We ran r²SCAN on trigonal calcium copper sulfide CaCu2S2 in P-3m1 and found that its rigidity modulus is 38 GPa and its tensile modulus is 98 GPa. Measurements on Ge3N4 (Fd-3m) find a shear modulus of 188 GPa (laser ultrasonics). When phenacite-type germanium nitride is calculated with r²SCAN, the rigidity modulus is 88 GPa and the tensile modulus is 230 GPa. We ran r²SCAN on orthorhombic lead zirconium oxide PbZrO4 in Cmmm and found that its rigidity modulus is 75 GPa and its tensile modulus is 197 GPa. We ran r²SCAN on Nb2CS MAX phase in P63/mmc and found that its rigidity modulus is 98 GPa and its tensile modulus is 252 GPa. When V2GaC MAX phase is calculated with GGA-PBEsol, the rigidity modulus is 135 GPa and the tensile modulus is 327 GPa. As measured, Gd2O3 (Ia-3) has a shear modulus of 55 GPa (cubic, 293 K) and a Young's modulus of 124 GPa (293 K). When cubic Gd2O3 (gadolinium oxide) in Ia-3 is calculated with r²SCAN, the rigidity modulus is 59 GPa and the tensile modulus is 155 GPa. When orthorhombic cesium gold telluride CsAuTe in Pmma is calculated with r2SCAN+rVV10, the rigidity modulus is 7 GPa and the tensile modulus is 19 GPa. When tetragonal Ga2GeSe in I-42d is calculated with GGA-PBEsol, the rigidity modulus is 32 GPa and the tensile modulus is 81 GPa. When NbV3O8 in Cm is calculated with r2SCAN+U, the rigidity modulus is 56 GPa and the tensile modulus is 151 GPa. We ran r2SCAN+U on triclinic LiMn2(PO4)2·2H2O in P1 and found that its rigidity modulus is 35 GPa and its tensile modulus is 89 GPa. We ran r2SCAN+rVV10 on Cs5AsS4F2 in Amm2 and found that its rigidity modulus is 4 GPa and its tensile modulus is 11 GPa. When V2O5 in C2/m is calculated with r2SCAN+rVV10, the rigidity modulus is 40 GPa and the tensile modulus is 102 GPa. When B2 LaMg in Pm-3m is calculated with r²SCAN, the rigidity modulus is 21 GPa and the tensile modulus is 52 GPa. When tetragonal AgIn3P2Se2 in P-4m2 is calculated with r2SCAN+rVV10, the rigidity modulus is 20 GPa and the tensile modulus is 54 GPa. When Fe3Ni8 in C2/m is calculated with r²SCAN, the rigidity modulus is 96 GPa and the tensile modulus is 249 GPa. When tetragonal intermetallic Sc5ZrCu4 in P4/mmm is calculated with r²SCAN, the rigidity modulus is 44 GPa and the tensile modulus is 112 GPa.